Calculated properties

Ga2AsBi in I-42d, under an applied pressure of 3 GPa
functional: WC
average volume per atom: 25.7 Å^3/atom

Ti2Co4GeAl in P4/mmm
functional: r2SCAN meta-GGA
average volume per atom: 12.4 Å^3/atom

AuS2Cl in C2221, [100] axis strained uniaxially by -1%
functional: PET-OMAD-S+D3(BJ) (machine-learned potential)
average volume per atom: 22.2 Å^3/atom

BeZnHg4S2Se4 in Cm
functional: DFT (PBEsol)
average volume per atom: 24.1 Å^3/atom

Ga2SiSe in I-42d
functional: MACE-MPA-0+D3(BJ) (machine-learned potential)
average volume per atom: 22.7 Å^3/atom

Hg6S2SeTe3 in Pmmm
functional: r2SCAN+rVV10
average volume per atom: 24.7 Å^3/atom

In3Se2S in P3m1
functional: PET-OMat-S+D3(BJ) (machine-learned potential)
average volume per atom: 28.2 Å^3/atom

Hf6RhIn2 in P-62m
functional: SevenNet-0 (machine-learned potential)
average volume per atom: 21.4 Å^3/atom

SrCu2GeSb2 in P-3m1
functional: PET-MAD-S 1.6 (machine-learned potential)
average volume per atom: 22.5 Å^3/atom

LaFCl2 in R3m
functional: rev-vdW-DF2
average volume per atom: 24.0 Å^3/atom

1T-TiTe2 in P-3m1, -0.5% uniaxial strain along [11-20]
functional: rVV10
average volume per atom: 27.9 Å^3/atom
experiment: unstrained TiTe2 (P-3m1): volume 26.76 Å³/atom (diffraction)

carbon oxysulfide (COS) in R3m
functional: vdW-DF2
average volume per atom: 21.6 Å^3/atom

LaCuSb in P63/mmc
functional: DFT (PBEsol)
average volume per atom: 23.8 Å^3/atom

Sr2Rh4NiP3 in P-4m2, +2% biaxial strain in the (100) plane
functional: DFT (PBEsol)
average volume per atom: 16.6 Å^3/atom

MgMnCoPt in F-43m
functional: DFT-LDA
average volume per atom: 12.9 Å^3/atom

Sn3Pb2Si3 in P3m1, under an applied pressure of 4 GPa
functional: PET-OMAD-S (machine-learned potential)
average volume per atom: 28.0 Å^3/atom

BeMnS2 in I-42d, under an applied pressure of 4.5 GPa
functional: WC
average volume per atom: 15.8 Å^3/atom

α-rhombohedral boron, [11-20] axis strained uniaxially by -1.6%
functional: DFT (PBEsol)
average volume per atom: 7.1 Å^3/atom
experiment: unstrained B (R-3m): volume 7.32 Å³/atom (diffraction)

Hf2Zr4FeSn2 in Amm2
functional: HISS
average volume per atom: 21.0 Å^3/atom

MgAu5Sn in P4/mmm
functional: BLYP
average volume per atom: 21.8 Å^3/atom

YbScRh2Te2 in P-4m2
functional: DFT (PBEsol)
average volume per atom: 21.0 Å^3/atom

WNb in R-3m
functional: vdW-DF-cx
average volume per atom: 17.1 Å^3/atom

CeCoGeH in P4/nmm, under biaxial strain of -0.8% in the (110) plane
functional: CHGNet 0.3.0 (machine-learned potential)
remark: doubtful: it relaxed to a cell whose proportions differ from the given one's by over 8%
average volume per atom: 14.4 Å^3/atom
experiment: unstrained CeCoGeH (P4/nmm): volume 15.78 Å³/atom (diffraction)

Al2Te3 in I41md
functional: r2SCAN meta-GGA
average volume per atom: 35.9 Å^3/atom